{"formula": "Sc2SnGeSb2Te8", "sg": "Pm", "xc": "vdW-DF2", "calculated energy band gap [eV]": 0.47}
{"formula": "ZnSnCl6", "sg": "R-3", "xc": "DFT-HSE06", "calculated energy band gap [eV]": 3.19}
{"formula": "MgCd3SeSTe2", "sg": "Cm", "xc": "B3PW91", "calculated energy band gap [eV]": 1.99}
{"formula": "SrZnBiF", "sg": "P4/nmm", "case": "+1.5% biaxial strain in the (001) plane", "xc": "rev-vdW-DF2", "calculated energy band gap [eV]": 0.00}
{"formula": "TaMoN2", "sg": "Pmma", "xc": "DFT-HSE06", "calculated energy band gap [eV]": 0.00}
{"formula": "ScCo2", "sg": "Fd-3m", "observed": "band gap = 0 eV (MgCu2 type, a metal, no gap)", "xc": "PBEsol+SOC", "calculated energy band gap [eV]": 0.00}
{"formula": "TlSnSbBr6", "sg": "P312", "case": "-3.6% biaxial strain in the (0001) plane, other dimensions held", "xc": "r²SCAN+rVV10", "calculated energy band gap [eV]": 2.00}
{"formula": "La2Au4AgSn3", "sg": "P-4m2", "xc": "DFT-HSE06", "calculated energy band gap [eV]": 0.00}
{"formula": "In2Al6Sb5As3", "sg": "P3m1", "case": "-0.5% biaxial strain in the (0001) plane", "xc": "PBEsol+D3(BJ)", "calculated energy band gap [eV]": 0.00}
{"formula": "vacancy-ordered double perovskite Rb2SeBr6", "case": "+1.2% uniaxial strain along [111]", "xc": "DFT (LDA)", "calculated energy band gap [eV]": 1.75}
{"formula": "CrPt6Mn", "sg": "P4/mmm", "xc": "PBEsol+SOC", "calculated energy band gap [eV]": 0.00}
{"formula": "Mg5SeTe4", "sg": "I-4", "xc": "WC", "calculated energy band gap [eV]": 2.28}
{"formula": "H-type lanthanum disilicate", "case": "-0.75% uniaxial strain along [010]", "xc": "DD-RSH-CAM", "calculated energy band gap [eV]": 8.63}
{"formula": "h-boron nitride", "observed": "optical gap = 5.96 eV (deep-UV photoluminescence)", "xc": "DFT-HSE06", "calculated energy band gap [eV]": 4.78}
{"formula": "HfSn2TiS8", "sg": "C2/m", "case": "+3.6% biaxial strain in the (001) plane", "xc": "WC", "calculated energy band gap [eV]": 0.00}
{"formula": "Ga3PAsSb", "sg": "P3m1", "case": "on the lattice of Al3PAsSb", "xc": "B3LYP", "remark": "doubtful: the run may have ended in a false, metastable or unconverged electronic or spin state", "calculated energy band gap [eV]": 0.33}